the TaAs (1 1 0) surface (space group I4$_{1}$md, no. 109) was studied in DFT-r2SCAN, where its surface energy σ equals 2.0 J m-2.
Within r²SCAN+U+rVV10, VSeF$_{2}$ (space group I4/mmm, no. 139) is found to have a formation enthalpy of -2.2 eV atom⁻¹.
cristobalite-type PON (space group I2$_{1}$2$_{1}$2$_{1}$, no. 24) was studied in DFT-HSE06, where its calculated direct band gap equals 7.28 eV.
Within DFT-r2SCAN, Pd$_{13}$Co$_{2}$Ti$_{2}$Hf$_{3}$ (space group P4/mmm, no. 123) (remark: the magnetic order is undecided) is found to have a site magnetic moment (max.) of 1.62 μ_B, a magnetisation μ$_{0M}$ of 0.00 T, a magnitude of the spin polarization at the Fermi level of 0.00 % and a lowest energy among non-FM spin configurations, referenced to FM of -1 meV per magnetic atom.
AuInS2 (space group I-42m) was studied in r²SCAN+rVV10, where its calculated electronic band gap equals 2.2 eV.
MnCo2Ga4 (space group P4/mmm) was studied in DFT-r2SCAN (remark: the magnetic order is undecided), where its magnetic moment equals 0.0 μB per atom.
Within DFT-r2SCAN, AgCr (space group C2/m, no. 12) is found to have a density ρ of 8.25 g/cm^3, a signed distance to the hull of all other phases (positive above) of 186 meV/atom, an E$_{coh}$ per atom of 2.99 eV atom⁻¹ and a D(E$_{F}$) of 0.30 per eV per atom.
Al$_{3}$Sc$_{2}$Lu$_{3}$O$_{12}$ (space group Ia-3d, no. 230) was studied in DFT-r2SCAN, where its density ρ equals 6.47 g/cm^3, its signed distance to the hull of all other phases (positive above) equals 8 meV/atom and its E$_{coh}$ per atom equals 6.97 eV atom⁻¹.
WFrCl$_{7}$ (space group P-1, no. 2) was studied in DFT-r2SCAN, where its formation enthalpy equals -1.3 eV atom⁻¹.
Within DFT-r2SCAN, Ga$_{2}$Fe$_{2}$Ge$_{3}$ (space group P-4m2, no. 115) (remark: the magnetic order is undecided) is found to have a magnetic moment of 0.7 μB per atom.
Within r²SCAN+rVV10, the (10-10) surface of BiPa2S6 (space group P-3) is found to have an ionization energy of 5.0 eV.
Within DFT-r2SCAN, FeO$_{2}$ (space group C2/m, no. 12) is found to have an atomic volume of 11 Å³/atom. In the lab, FeO2 (P1) shows a volume of 14.21 Å³/atom (diffraction).